{"formula": "Hf2Sc2Bi2N3", "sg": "P-3m1", "xc": "r²SCAN", "net magnetic moment μ [μB/atom]": 0.00}
{"formula": "In4ZnAs4Te", "sg": "I-4", "case": "neutral Zn monovacancy (V(Zn))", "xc": "r²SCAN", "change in net magnetic moment per vacancy [μ_B]": 0.00}
{"formula": "Al2Re10W3V5", "sg": "I4/mmm", "case": "(103) slab", "xc": "r²SCAN", "specific surface energy [J m⁻²]": 3.73}
{"formula": "GeMoO2(PO4)", "sg": "P21/c", "xc": "r2SCAN+U+rVV10", "heat of formation [eV per atom]": -2.12}
{"formula": "InCu2Th", "sg": "Fm-3m", "xc": "r²SCAN", "ρ [g cm⁻³]": 10.02, "ΔE vs. competing phases [meV/atom]": 52, "atomisation energy per atom [eV per atom]": 4.30, "N(EF) [per eV per atom]": 0.44}
{"formula": "LaTlO3", "sg": "Pnma", "xc": "PBEsol", "K0 [GPa]": 126}
{"formula": "V2Cd2O7", "sg": "C2/m", "xc": "r²SCAN", "ρ [g cm⁻³]": 4.71, "ΔE vs. competing phases [meV/atom]": -41, "atomisation energy per atom [eV per atom]": 5.00}
{"formula": "K2Si4O9", "sg": "R3m", "xc": "HSE06", "computed bandgap [eV]": 5.65}
{"formula": "B5CN4", "sg": "Pmma", "case": "Cu at infinite dilution", "xc": "r²SCAN", "Cu solution energy E_sol [eV]": 4.56, "solution energy of Cu at the solubility limit [eV]": 4.56, "misfit volume of Cu [Å^3]": 7.4, "excess of the dissolution enthalpy at saturation over its element-referenced value [eV]": 0.00}
{"formula": "B2TeO6", "sg": "R-3", "case": "neutral O monovacancy (V(O)), under oxygen-rich conditions", "xc": "r²SCAN", "defect formation enthalpy ΔHf [eV]": 3.82}
{"formula": "SnSc2CsTe2", "sg": "P-3m1", "xc": "r²SCAN", "ρ [g cm⁻³]": 5.16, "ΔE vs. competing phases [meV/atom]": 115, "atomisation energy per atom [eV per atom]": 3.85, "N(EF) [per eV per atom]": 0.41}
{"formula": "Mg3N2", "sg": "Ia-3", "xc": "GW (G0W0@r2SCAN)", "computed bandgap [eV]": 3.29, "lab value": "band gap = 2.8 eV"}
{"formula": "NaBiS2", "sg": "R-3m", "xc": "HSE06 with spin-orbit coupling", "difference between the direct and fundamental band gaps (HSE06+SOC) [eV]": 0.08, "spin–orbit lowering of the HSE06 gap Eg [eV]": 0.65}
{"formula": "NbTa2C2S", "sg": "P6_3/mmc", "xc": "r²SCAN", "heat of formation [eV per atom]": -0.72}
{"formula": "Zr30KGe6Si2N10Te4", "sg": "P2/m", "xc": "r²SCAN", "net magnetic moment μ [μB/atom]": 0.00}
{"formula": "Th3AsN3", "sg": "P42/mnm", "xc": "HSE06", "computed bandgap [eV]": 1.59}
{"formula": "Fe4ScB", "sg": "P6/mmm", "case": "elements: metals", "xc": "r²SCAN", "lowest antisite pair formation energy [eV]": 2.48}
{"formula": "LiZn2BS4", "sg": "Pna21", "xc": "HSE06", "net magnetic moment μ [μB/atom]": 0.00}
{"formula": "AlGaAgNaO4", "sg": "Pc", "case": "(010) slab", "xc": "r²SCAN", "valence band maximum below the vacuum level [eV]": 4.96}
{"formula": "NiCoGeAs", "sg": "Pmn2_1", "xc": "r²SCAN", "net magnetic moment μ [μB/atom]": 0.16}
{"formula": "CuMg4O5", "sg": "I4/mmm", "xc": "r²SCAN", "shear modulus G [GPa]": 115, "Young's modulus [GPa]": 283}
{"formula": "TaGeSi", "sg": "P6122", "xc": "r²SCAN", "K0 [GPa]": 179}
{"formula": "Hf5Ga3", "sg": "P63/mcm", "case": "interstitial O", "xc": "r²SCAN", "single-atom oxygen binding energy in the host [eV]": 5.71, "relaxation volume of one O interstitial [Å^3]": -3.6, "difference in total cell magnetic moment (with minus without one interstitial O atom) [μ_B]": -1.39}
{"formula": "Nb3Ba5O13", "sg": "P6_3/m", "xc": "r²SCAN", "shear modulus G [GPa]": 23, "Young's modulus [GPa]": 61}